In2TeSe in C2/m, monoclinic, 2D sheet, 2-layer | r²SCAN+D3(BJ) | electron affinity 4.0 eV
(11-20)-oriented Mg3SSeTe surface in P3m1, trigonal, 6.4 Å thick film | PBE0@PBE | electron affinity 2.7 eV
BiSbTe3 in C2/m, monoclinic, 2D sheet, 1-layer | PBEsol+D3 | electron affinity 4.2 eV
Ga6Te4SeS, 2D sheet | DFT-PBEsol | electron affinity 3.6 eV
(11-20)-oriented CdHgS2 surface in R3m, rhombohedral, 6.3 Å thick film | DFT-PBE | electron affinity 4.5 eV
aluminum orthotantalate, film with its surfaces parallel to the (001) planes, ca. 10 Å thick, outermost oxygen exchanged for selenium | HSEsol | electron affinity 4.7 eV
2H-WS2 in P63/mmc, sheet, 1 layer | DFT-PBEsol | electron affinity 3.9 eV; vs experiment: WS2 (R3m): electron affinity 3.62 eV (film, 1 layer, inverse photoemission with UPS)
(110)-oriented caesium chloride surface in Pm-3m, cubic, 8.4 Å thick film | DFT-PBE | electron affinity 1.0 eV
(110)-oriented BeZnO2 surface in I-42d, tetragonal, 6.1 Å thick film | DFT-PBE | electron affinity 3.6 eV
diantimony trisulfide, 2D sheet | SCAN | electron affinity 4.3 eV
GaAlN2, film with its surfaces parallel to the (110) planes, roughly 10 Å in thickness, corresponding to a {100} face of the cubic parent | DFT-PBE | electron affinity 3.6 eV
(001)-oriented Sc3Ga2N5 surface in C2/m, monoclinic, 19.7 Å thick film | DFT-PBE | electron affinity 4.0 eV
(11-20)-oriented InGaAsBi surface in R3m, rhombohedral, 13.2 Å thick film | DFT (LDA) | electron affinity 4.4 eV
cadmium(II) selenide, film with its surfaces parallel to the (110) planes, slab thickness of about 9 Å | HSE06@PBE | electron affinity 4.1 eV
GeSc2S4 in I-4m2, (100) surface, 7.8 Å film | DFT (LDA) | electron affinity 4.3 eV
(010)-oriented Ga3Al2P5 surface in Cm, monoclinic, 7.7 Å thick film | DFT (LDA) | electron affinity 4.5 eV
wurtzite InN in P63mc, (10-10) surface, 15.5 Å film | PBE+D3 | electron affinity 5.0 eV; vs experiment: InN (P63mc): electron affinity 5.8 eV (approximate value)
Hf3S5Te in R3, sheet, 2 layers | DFT (LDA) (remark: doubtful) | electron affinity 5.3 eV
(11-20)-oriented InScZnO4 surface in R3m, rhombohedral, 6.8 Å thick film | DFT-PBE | electron affinity 3.3 eV
PbBr2 in Cmce, sheet, 2 layers | rev-vdW-DF2 | electron affinity 4.5 eV
Ruddlesden–Popper Cs2CdCl4 in I4/mmm, (100) surface, 10.8 Å film | DFT-HSE06 | electron affinity 2.4 eV
reidite (zirconium(IV) silicate), (001) slab, 10.6 Å thick film | DFT-PBE | electron affinity 3.4 eV
(10-10)-oriented AlInO3 surface in P6_3/mmc, hexagonal, 5.7 Å thick film | DFT-PBE | electron affinity 4.6 eV
boron antimonide, film with its surfaces parallel to the (110) planes, slab thickness of about 8 Å | DFT (LDA) | electron affinity 4.7 eV